DFT results

Mn<sub>2</sub>PdTe<sub>4</sub> (#12) was studied in DFT-r2SCAN, where its log moment slope with log volume equals 0.51 and its hydrostatic bulk modulus equals 54.7 GPa.
InSc<sub>2</sub>Zn<sub>3</sub> (#69) was studied in DFT-r2SCAN, where its log moment slope with log volume equals -0.84 and its hydrostatic bulk modulus equals 80.0 GPa.
Within DFT-r2SCAN, MnP<sub>2</sub>RuY (#119) is found to have a log moment slope with log volume of 1.13 and a hydrostatic bulk modulus of 139 GPa.
Within DFT-r2SCAN, GaMgPdSr (#160) is found to have a log moment slope with log volume of 1.56 and a hydrostatic bulk modulus of 44.0 GPa.
Within DFT-r2SCAN, Ru<sub>3</sub>Si<sub>2</sub>V (#123) is found to have a log moment slope with log volume of 2.31 and a hydrostatic bulk modulus of 271 GPa.
Within DFT-r2SCAN, FePtRhZn (#216) is found to have a log moment slope with log volume of 0.42 and a hydrostatic bulk modulus of 208 GPa.
GdCdGa (P-62m) was studied in DFT-r2SCAN, where its log moment slope with log volume equals 0.04 and its hydrostatic bulk modulus equals 71.9 GPa.
MnFeO4 (P2/c) was studied in r2SCAN+U, where its log moment slope with log volume equals 0.37 and its hydrostatic bulk modulus equals 202 GPa.
Within DFT-r2SCAN, ScAl (P4/mmm) is found to have a log moment slope with log volume of 0.93 and a hydrostatic bulk modulus of 81.1 GPa.
La<sub>4</sub>PdSn (#11) was studied in DFT-r2SCAN, where its log moment slope with log volume equals 9.40 and its hydrostatic bulk modulus equals 40.0 GPa.
Within r2SCAN+U, orthorhombic Ruddlesden–Popper La<sub>4</sub>Ni<sub>3</sub>O<sub>10</sub> (#64) is found to have a log moment slope with log volume of 0.79 and a hydrostatic bulk modulus of 159 GPa. In experiments on La4Ni3O10 (monoclinic trilayer Ruddlesden-Popper, P21/c), the bulk modulus is 188 GPa (powder, 300 K, high-pressure synchrotron XRD).
Within DFT-r2SCAN, CuEuOSe (#129) is found to have a log moment slope with log volume of 0.02 and a hydrostatic bulk modulus of 57.0 GPa.
Within DFT-r2SCAN, In<sub>3</sub>LaY<sub>5</sub> (#193) is found to have a log moment slope with log volume of 0.34 and a hydrostatic bulk modulus of 52.7 GPa.
Within DFT-r2SCAN, NiTi3S6 (R-3) is found to have a log moment slope with log volume of 4.01 and a hydrostatic bulk modulus of 67.1 GPa.
Ag<sub>2</sub>BaF<sub>6</sub> (#162) was studied in DFT-r2SCAN, where its log moment slope with log volume equals 0.01 and its hydrostatic bulk modulus equals 43.9 GPa.
CoY<sub>8</sub>Zn<sub>2</sub> (#12) was studied in DFT-r2SCAN, where its log moment slope with log volume equals 0.59 and its hydrostatic bulk modulus equals 50.5 GPa.
Within DFT-r2SCAN, Cu<sub>5</sub>O<sub>13</sub>P<sub>3</sub> (#11) is found to have a log moment slope with log volume of -0.01 and a hydrostatic bulk modulus of 67.6 GPa.
Zr4CoGe3 (Pm) was studied in DFT-r2SCAN, where its log moment slope with log volume equals 1.86 and its hydrostatic bulk modulus equals 133 GPa.
Within DFT-r2SCAN, FeNi2 (I41/amd) is found to have a log moment slope with log volume of 0.70 and a hydrostatic bulk modulus of 196 GPa.
Ag<sub>4</sub>Mg<sub>5</sub>Sc (#123) was studied in DFT-r2SCAN, where its log moment slope with log volume equals 1.95 and its hydrostatic bulk modulus equals 63.8 GPa.
MnNi<sub>5</sub>Zn<sub>2</sub> (#139) was studied in DFT-r2SCAN, where its log moment slope with log volume equals 0.69 and its hydrostatic bulk modulus equals 174 GPa.
Within DFT-r2SCAN, Ti4GaAl3 (Pmmm) is found to have a log moment slope with log volume of 7.84 and a hydrostatic bulk modulus of 119 GPa.
EuAl2 (Fd-3m) was studied in DFT-r2SCAN, where its log moment slope with log volume equals 0.05 and its hydrostatic bulk modulus equals 60.5 GPa.
Within DFT-r2SCAN, TiV<sub>2</sub>W<sub>2</sub> (#11) is found to have a log moment slope with log volume of 10.7 and a hydrostatic bulk modulus of 192 GPa.